Calculated properties

Compound	Space group	System	Method	Remark	Result	lab value
Cs2SnCl6	Fm-3m	-	DFT-LDA	-	lattice constant a 9.984 Å; density 3.986 g/cm³; mean nearest-neighbour distance 2.675 Å; minimum nearest-neighbour distance 2.431 Å	a = 10.37 Å (K2PtCl6 type (J1_1))
CdZn2O3	P3m1	Al substituting for Cd, 1 in 4	DFT (PBE)	-	lattice constant a 3.353 Å; c-axis length 8.210 Å; mean distance between the dopant and its 4 nearest neighbours 1.803 Å; relative variation of the volume per atom -3.612 %	-
trigonal Al2GaIn3Sb6	P3m1, #156	-	DFT (r2SCAN)	-	lattice constant a 4.498 Å; c-axis length 22.06 Å	-
triclinic Al5In2PAs6	P1, #1	-	DFT (PBE)	-	lattice constant a 4.115 Å; b 7.119 Å; c-axis length 12.38 Å	-
monoclinic Co8Nb3	C2/m, #12	-	DFT (PBE)	-	lattice constant a 8.291 Å; b 3.636 Å; c-axis length 9.419 Å; density 9.090 g/cm³; mean nearest-neighbour distance 2.535 Å; interaxial angle β in the conventional cell 105.1 deg	-
TaMoS3Se	P3m1	-	rev-vdW-DF2	-	lattice constant a 3.279 Å; c-axis length 12.41 Å	-
wurtzite aluminum phosphide	-	substitutional Sn impurity at the Al site (Sn_Al), 12.5% Sn	DFT (PBEsol)	-	lattice constant a 3.923 Å; c-axis length 6.351 Å; mean distance between the dopant and its 4 nearest neighbours 2.553 Å; relative variation of the volume per atom 3.048 %	-
AlGa2N3	Fmm2	-	rVV10	doubtful	lattice constant a 6.294 Å	-
MgCd4Te5	I-4m2	Sb substituting for Te (site 2 of 3), 10% Sb	DFT (PBEsol)	-	lattice constant a 4.529 Å; c-axis length 33.08 Å; mean distance between the dopant and its 4 nearest neighbours 2.769 Å; relative variation of the volume per atom -0.372 %	-
ScNbS2Se2	P3m1	Bi substituting for Se (next to 3 Nb), 1 in 8	PBE+D3(BJ)	-	lattice constant a 3.488 Å; c-axis length 11.99 Å; mean distance between the dopant and its 3 nearest neighbours 2.693 Å; relative variation of the volume per atom 3.714 %	-
monoclinic IrTiSi2	P21/m, #11	-	DFT (PBEsol)	-	lattice constant a 4.643 Å; b 3.992 Å; c-axis length 6.105 Å	-
hexagonal FeReAs	P-62m, #189	substitutional Ni impurity at the Fe site (Ni_Fe), 16.7% Ni	DFT (PBE)	doubtful	lattice constant a 5.912 Å; c-axis length 3.939 Å; mean distance between the dopant and its 12 nearest neighbours 2.660 Å; relative variation of the volume per atom 0.434 %	-
tetragonal ordered Sn0.0625Ge0.0625Si0.875	P-42m, #111	substitutional As impurity at the Si site (As_Si) (site 5 of 5), 1 in 28	DFT (PBE)	-	lattice constant a 5.567 Å; c-axis length 11.08 Å; mean distance between the dopant and its 4 nearest neighbours 2.458 Å; relative variation of the volume per atom 0.198 %	-
rhombohedral ordered InAl0.5Ga0.5S3	R3, #146	-	DFT (PBEsol)	-	lattice constant a 6.331 Å; c-axis length 16.92 Å	-
cubic Hf3N4	I-43d	S substituting for N, 1 in 16	DFT (PBE)	-	lattice constant a 6.807 Å; mean distance between the dopant and its 9 nearest neighbours 2.556 Å; relative variation of the volume per atom 4.324 %	-
LiCu3I4	P-43m	Br substituting for I, 1 in 16	DFT (PBEsol)	-	lattice constant a 6.000 Å; mean distance between the dopant and its 4 nearest neighbours 2.484 Å; relative variation of the volume per atom -1.286 %	-
graphite (C)	P63/mmc	-	rev-vdW-DF2	-	lattice constant a 2.465 Å; c-axis length 6.578 Å; density 2.304 g/cm³; mean nearest-neighbour distance 1.423 Å; average interlayer spacing 3.289 Å	a = 2.461, c = 6.709 Å (graphite), density = 2.267 g/cm³ (graphite, 288 K, natural mineral)
MgAl2	-	(0001) film, about 7 Å thick ({111} on the underlying cubic axes)	DFT (PBEsol)	-	lattice constant a 2.960 Å; mean nearest-neighbour distance 2.960 Å; thickness d from the bottommost to the topmost atom 4.938 Å	-
monoclinic ordered W0.5Mo0.5Si2	P21/m, #11	-	DFT (PBEsol)	-	lattice constant a 4.518 Å; b 4.523 Å; c-axis length 7.831 Å	-
orthorhombic Ag2AuPd	Pmm2, #25	-	DFT (PBEsol)	-	lattice constant a 2.832 Å; b 4.682 Å; c-axis length 4.860 Å	-
monoclinic ordered Hf0.5Zr0.5SSe	Pm, #6	substitutional Sb impurity at the Se site (Sb_Se) (next to 2 Hf and 1 Zr), 1 in 8	PBE+D3(BJ)	-	lattice constant a 5.898 Å; b 3.665 Å; c-axis length 6.341 Å; mean distance between the dopant and its 3 nearest neighbours 2.910 Å; relative variation of the volume per atom -0.482 %	-
CaN2	I4/mmm	-	DFT (PBEsol)	-	lattice constant a 3.550 Å; c-axis length 5.911 Å; density 3.035 g/cm³; mean nearest-neighbour distance 1.612 Å; minimum nearest-neighbour distance 1.253 Å	a = 3.575, c = 5.984 Å (298 K, powder X-ray diffraction)
orthorhombic Ga2AlPAs2	Imm2, #44	-	DFT (PBE)	-	lattice constant a 4.007 Å; b 12.01 Å; c-axis length 5.655 Å; density 4.238 g/cm³; mean nearest-neighbour distance 2.423 Å; minimum nearest-neighbour distance 2.394 Å	-
CeFeSi	-	(100) film, about 8 Å thick (on the ordered crystal's own axes)	DFT (PBEsol)	-	lattice constant a 3.992 Å; b 6.568 Å; mean nearest-neighbour distance 2.390 Å; thickness d from the bottommost to the topmost atom 6.241 Å	-
Ti8C5	R-3m	B substituting for C (site 2 of 3), 1 in 10	DFT (r2SCAN)	-	lattice constant a 6.156 Å; c-axis length 14.87 Å; mean distance between the dopant and its 6 nearest neighbours 2.214 Å; relative variation of the volume per atom 1.294 %	-
orthorhombic ordered Hf0.25Zr0.75N	Cmmm, #65	substitutional P impurity at the N site (P_N) (next to 2 Hf and 4 Zr), 6.25% P	DFT (r2SCAN)	-	lattice constant a 6.542 Å; b 9.239 Å; c-axis length 3.261 Å; mean distance between the dopant and its 6 nearest neighbours 2.450 Å; relative variation of the volume per atom 3.272 %	-
Y2Ni2SiTe	R3m	Hf substituting for Y (site 1 of 2), 1 in 8	DFT-LDA	-	lattice constant a 4.267 Å; c-axis length 21.21 Å; mean distance between the dopant and its 10 nearest neighbours 2.797 Å; relative variation of the volume per atom -1.342 %	-
LaBiFe2O6	R3	Cd substituting for Fe (site 1 of 2), 1 in 6	DFT (PBE)	-	lattice constant a 5.648 Å; c-axis length 14.15 Å; mean distance between the dopant and its 6 nearest neighbours 2.274 Å; relative variation of the volume per atom 3.737 %	-
cubic germanium selenide	-	-	rev-vdW-DF2	-	lattice constant a 5.627 Å; density 5.653 g/cm³; mean nearest-neighbour distance 2.813 Å; Ge–neighbour distance averaged over the 6 closest atoms 2.813 Å	a = 5.73 Å (high-temperature cubic B1); GeSe (orthorhombic, Pnma): density = 5.6 g/cm³ (298 K)
orthorhombic AlFeO2Cl2	Pmm2, #25	-	rev-vdW-DF2	not the ground state	lattice constant a 3.204 Å; b 3.691 Å; c-axis length 7.816 Å; density 3.337 g/cm³; mean nearest-neighbour distance 2.041 Å; average interlayer spacing 7.816 Å	-
tetragonal NiCoHfSi2	I-4m2, #119	-	DFT (PBEsol)	-	lattice constant a 3.688 Å; c-axis length 9.638 Å	-
monoclinic silica	C2, #5	substitutional Al impurity at the Si site (Al_Si) (site 3 of 4), 12.5% Al	DFT (PBEsol)	-	lattice constant a 7.726 Å; b 12.05 Å; c-axis length 4.948 Å; mean distance between the dopant and its 4 nearest neighbours 1.744 Å; relative variation of the volume per atom 2.275 %	-